Simulation summary

According to r2SCAN+rVV10, Ca6Sb2PS [No. 14] has a net magnetic moment of 0.10 μB/atom.

At the r2SCAN meta-GGA level, HfTiNi4Al2 [P4/mmm] shows a volume of 13.2 Å³/atom.

At the r2SCAN meta-GGA level, Li4Pt2AlGe [P-4m2] shows a permittivity at 633 nm (ε1) of -14 and a permittivity at 633 nm (ε2) of 5.2.

At the r2SCAN meta-GGA level, Eu3BeO5 [No. 62] shows a mean interband ε2 from 800 to 2500 nm of 1.6.

According to r2SCAN meta-GGA, Y2NiPtSi4 [Amm2] has a reflectance (450 nm) of 44 %, a reflectance (550 nm) of 49 %, a reflectance (633 nm) of 50 % and a reflectance (650 nm) of 50 %.

At the r2SCAN+U level, Li2CrF6 [P21/c] shows an effective density of valence states at 300 K of 9e+20 per cm³, a distance to the next valence band of its spin of 0.00 eV and a distance to the valence top of the other spin of 1.24 eV.

At the r2SCAN+rVV10 level, KTl2TcBr8 [No. 10] shows a site moments (Tl) of -0.06 μB and a site moments (Tc) of 1.93 μB.

At the r2SCAN+rVV10 shifted to the HSE06 gap level, TlScP2Se7 [No. 5] shows a calculated onset above band gap of 0.03 eV, an onset of direct absorption at 10 per μm of 2.72 eV, a direct absorption at 589 nm of 0.00 per μm and an efficiency of an ideal solar cell 0.5 μm thick by direct absorption of 15.6 %.

According to GW (G0W0 from r2SCAN), TbScO3 [Pnma] (remark: 4f levels left out) has a calculated least direct gap of 7.16 eV, a quasiparticle weight at valence top of 0.77 and a quasiparticle weight at conduction bottom of 0.80. In the lab, TbScO3 (Pnma) shows a band gap of 5.61 eV (film, ellipsometry).

At the r2SCAN+rVV10 level, Ta2SiTe4 [No. 14] shows a field gradient Vzz (Si) of -7.51 ×10²¹ V/m² and a field gradient's asymmetry (Si) of 0.59.

At the r2SCAN meta-GGA level, Sc2FeGa8 [P4/mmm] shows a plasma frequency of 3.53 eV, a rms Fermi velocity of 4.97 ×10⁵ m/s, a resistivity times mean free path of 21.5 ×10⁻¹⁶ Ω m², a lowest plasma frequency of 3.50 eV, a highest plasma frequency of 3.57 eV and a resistivity times mean free path along best axis of 20.9 ×10⁻¹⁶ Ω m².

According to r2SCAN meta-GGA, La2RuPt3Si4 [No. 115] has a volume of 18.0 Å³/atom.

At the r2SCAN+rVV10 shifted to the HSE06 gap level, Ba3PuSe7 [No. 44] shows a calculated onset above band gap of 0.32 eV, an onset of direct absorption at 10 per μm of 1.63 eV, a direct absorption at 589 nm of 9.8 per μm and an efficiency of an ideal solar cell 0.5 μm thick by direct absorption of 24.1 %.

According to r2SCAN shifted to the HSE06 gap, Na2IrF6 [No. 136] has a refractive index at 589 nm (across c) of 1.56 and a refractive index at 589 nm (along c) of 1.60.

At the r2SCAN meta-GGA level, Sr2NbN3 [No. 15] shows a distance to the next valence band of 0.62 eV.

At the r2SCAN meta-GGA level, GaCmTeO6 [No. 163] shows a formation energy of -2.15 eV/atom.